Within PBEsol, monoclinic AgCuGa2Te3S (Cm) (+3% biaxial strain in the (001) plane, other dimensions held) (remark: without LO-TO splitting) is found to have a highest zone-center phonon frequency of 276 cm-1.

In experiments on CdS (P63mc), the volume is 25.12 Å³/atom (diffraction). wurtzite CdS (P63mc) was studied in WC, where its volume equals 24.6 Å³/atom.

Within r2SCAN, Al3InNPAs2 (Amm2) is found to have a mean distance from In to its nearest neighbour of 2.441 Å.

monoclinic CuAlSTe (Cc) (+3% biaxial strain in the (001) plane, other dimensions held) was studied in PBEsol (remark: doubtful), where its static dielectric constant equals 11.3.

monoclinic InAl6Sb3As4 (C2/m) was studied in MACE-MPA-0 (machine-learned potential) (remark: without LO-TO splitting), where its highest zone-center phonon frequency equals 235 cm-1.

Within HSE06, Ti6Zn2As (P-62m) (remark: doubtful: it includes the strain energy of another functional's geometry) is found to have a formation energy of -0.37 eV/atom.

Within r2SCAN, rhombohedral In3Ga2N4As (R3m) (+1.5% uniaxial strain along [0001]) is found to have a volume of 16.1 Å³/atom.

triclinic Mg4Si3GeN8 (P1) was studied in r2SCAN, where its longest distance from Si to its first shell of neighbours equals 1.766 Å.

Within r²SCAN+D3(BJ)-ATM, cubic KAg3TiSe4 (P-43m) is found to have a hole mass (harmonic mean over directions) of 0.644 m_e.

Ti2V3S4Se6 (P3m1) (on the lattice of Ti2Sn3S4Se6) was studied in HSE03, where its largest spin moment on one atom equals 1.757 μB.

rhombohedral Ni3C (R-3c) (+2.4% biaxial strain in the (0001) plane, other dimensions held) was studied in r2SCAN, where its calculated band gap equals 0.00 eV.

tetragonal YCu2GeSi (I4mm) was studied in PBEsol, where its elastic constant C33 equals 203.8 GPa, its elastic constant C44 equals 83.47 GPa, its Poisson's ratio (Hill average) equals 0.258, its longitudinal speed of sound in a polycrystal equals 5.678 km/s, its transverse speed of sound in a polycrystal equals 3.245 km/s and its elastic Debye temperature equals 428.1 K.

Measurements on SiC (3C, F-43m) at ambient pressure find a smallest direct gap of 6.0 eV (298 K). Within r²SCAN+D4, 8H-SiC (at 2 GPa) is found to have a calculated smallest direct gap of 3.275 eV.

MgCr2SnO6 (R3) was studied in r²SCAN+rVV10, where its formation energy equals -2.40 eV/atom.

hexagonal Ti5V (P-62m) was studied in HSE06, where its calculated band gap equals 0.00 eV.

Within r²SCANh, triclinic VNIF3 (P-1) is found to have a calculated band gap of 2.27 eV.